First-principles data

Compound & Space group & System & Theory & Remark & Result & measured \\
\hline
LiSb$_{4}$Te$_{7}$ & #164 & - & r²SCAN, from the Fermi surface & - & average unscreened plasma frequency 1.83 eV & - \\
MgIr$_{2}$Si$_{2}$ & #139 & - & r2SCAN & - & formation energy from the elements -0.70 eV/atom & - \\
strontium tantalum gallium silicate & #150 & - & r²SCANh & - & volume 13.1 Å3/atom & volume = 13.15 Å³/atom (diffraction) \\
NaSc3(H2PO3)6(HPO3)2 & P-1 & - & r²SCAN+rVV10 & - & volume 11.1 Å3/atom & - \\
Li2PbMgO4 & I-4m2 & - & r2SCAN & - & formation energy from the elements -1.92 eV/atom & - \\
RbLiCrO4 & P31c & - & r2SCAN & - & theoretical density 3.02 g/cm3; signed distance to the hull of all other phases (positive above) -11 meV per atom; cohesion energy 4.61 eV/atom & - \\
Be$_{2}$PN$_{3}$ & #36 & - & GW (G₀W₀@r²SCAN) & - & calculated bandgap 7.19 eV & - \\
MnZrO$_{3}$ & #161 & - & r²SCAN+U & without scattering by spins & κ$_{L}$ along a at room temperature (BTE, r2SCAN+U) 6.93 W m-1 K-1; lattice contribution to the thermal conductivity along b at room temperature (Peierls–Boltzmann equation, r2SCAN with a Hubbard U correction) 6.93 W m-1 K-1; κ$_{L}$ along c at room temperature (r2SCAN+U, phonon BTE) 7.65 W m-1 K-1; r2SCAN+U Boltzmann-transport lattice thermal conductivity κ$_{l}$ along the highest-κ direction at room temperature 7.65 W m-1 K-1; orientation-averaged κ$_{ph}$ at room temperature with all elements monoisotopic (Boltzmann transport, r2SCAN with a Hubbard U correction) 7.19 W m-1 K-1 & - \\
YNiC & P42/mmc & (001) surface, no spin & r2SCAN & - & E$_{surf}$ 2.12 J/m2 & - \\
NaPd$_{6}$PuO$_{8}$ & #200 & - & r2SCAN & - & shear modulus G 42 GPa; elastic modulus (E) 117 GPa & - \\
Ba$_{2}$LuBiO$_{6}$ & #148 & - & r²SCAN0 & - & formation energy from the elements -2.66 eV/atom & - \\
barium metaantimonate & #162 & - & HSE06 & - & volume 15.8 Å3/atom & volume = 15.59 Å³/atom (294 K, diffraction) \\
Zr$_{6}$RhBi$_{2}$ & #189 & - & Eliashberg theory (on r²SCAN's linear response, with PBEsol's spin-orbit correction) & - & r2SCAN electronic specific heat coefficient γ, including any spin-orbit correction 18.33 mJ/(mol K²); T$_{c}$ (anisotropic Eliashberg, r2SCAN, any SOC correction included) 0.5 K; EPC constant λ 0.43; T$_{c}$ (isotropic Migdal–Eliashberg) 0.4 K; clean-limit London penetration depth (r2SCAN, with any spin-orbit correction) 72 nm; superconducting coherence length in the clean limit 888.3 nm & - \\
Nd$_{2}$N & #166 & (0001) facet & r²SCAN+rVV10 & - & work function Φ 3.74 eV & - \\
MnPt$_{7}$ & #225 & - & r2SCAN & - & degree of cancellation of the positive thermal expansivity contribution by negative-γ phonon modes at room temperature (r2SCAN meta-GGA) 0.00 %; direction-averaged CLTE at room temperature (full QHA with r2SCAN) 10.3 ppm/°C; absolute difference between the r2SCAN mean linear thermal expansion coefficient at room temperature and 21 × 10⁻⁶/K 11.4 ppm/°C & - \\
La$_{5}$As$_{4}$S & #87 & - & PBEsol & - & intrinsic (phonon-limited) resistivity along the easy transport direction at room temperature 27.02 μΩ·cm; electrical resistivity anisotropy ratio (max/min) 1.05; phonon-limited electrical resistivity at 77 K from the Ziman formula 4.31 μΩ·cm; relative temperature coefficient of the electron-phonon resistivity, d(ln ρ)/dT, at room temperature 0.360 % per K; electron mean free time in the Drude model at room temperature 20.0 fs; unscreened plasma energy ħω_p calculated with the PBEsol functional 2.96 eV & - \\